Computed values

When Na3Cr3GeO8 (space group P2/m, No. 10) is calculated with PET-OMat-S (machine-learned potential), the lowest optical phonon frequency at Γ (imaginary shown as negative) is 143.2 1/cm.
We ran GGA-PBEsol on MgZnO2 (space group P3m1, No. 156) and found that its lattice parameter a is 3.267 Å, its c-axis lattice parameter is 5.130 Å, its density ρ is 4.261 g cm⁻³ and its average nearest-neighbor distance is 1.973 Å.
When PbCdSe2 (space group Cm, No. 8) is calculated with PET-OMAD-S (machine-learned potential), the Voigt–Reuss–Hill shear modulus is 23.03 GPa, the Young's modulus E in the Hill approximation is 60.87 GPa, the isotropic Poisson ratio (VRH) is 0.322, the aggregate compressional wave velocity V_P is 3.337 km s⁻¹, the polycrystalline shear wave velocity is 1.711 km s⁻¹ and the elastic Debye temperature θ_D is 194.6 K.
We ran GGA-PBE on AlGaMgO4 (space group R3m, No. 160) and found that its lattice parameter a is 3.174 Å, its c-axis lattice parameter is 25.60 Å, its density ρ is 4.128 g cm⁻³ and its average nearest-neighbor distance is 1.946 Å.
We ran GGA-PBE on Tl2ZnSiS4 (space group C2/m, No. 12) and found that its hole effective mass m_h* harmonically averaged over directions is 0.750 m_0.
When GaB2P3 (space group P3m1) is calculated with r²SCAN (remark: doubtful: the result may have an error that comes from the set-up or the analysis), the mean first-shell distance at the P site is 2.079 Å.
We ran SevenNet-0 (machine-learned potential) on Ni3Fe (space group R-3m, No. 166) ((0001) biaxial strain, ε = +1%) and found that its ΔE vs. the undeformed cell is 1.376 meV per atom and its average in-plane normal stress (+ tensile, − compressive) is 2.082 GPa.
When cubic perovskite PbSnO3 (space group Pm-3m) (at 5 GPa) is calculated with GGA-PBEsol, the volume is 13.1 Å³ per atom. Measurements on PbSnO3 (Fd-3m) at ambient pressure find a volume of 15.39 Å³/atom (diffraction).
We ran GGA-PBE on Nb7Co6 (space group R-3m, No. 166) (biaxially strained by +1.5% in the (0001) plane, cell otherwise fixed) and found that its density of states within about 0.4 eV of the Fermi energy is 1.145 states/eV per atom, its ΔE vs. the undeformed cell is 9.080 meV per atom and its average in-plane normal stress (+ tensile, − compressive) is 6.692 GPa.
We ran PET-MAD-S 1.6 (machine-learned potential) on Sn4Ge4SeTe7 (space group Cm, No. 8) (remark: without LO-TO splitting) and found that its highest Γ-point phonon frequency is 174 1/cm.
When Cd3BiNAs2 (space group P-6m2, No. 187) (external pressure of 6 GPa) is calculated with LDA, the density of states within about 0.2 eV of the Fermi energy is 0.234 states/eV per atom.
We ran GGA-PBE on TiTaCoAl (space group Pmmm, No. 47) (+3.38% [001]/[100] shear strain) and found that its average nearest-neighbor distance is 2.689 Å, its shortest Ti nearest-neighbour distance is 2.689 Å and its first-shell Ti bond distance (max.) is 2.876 Å.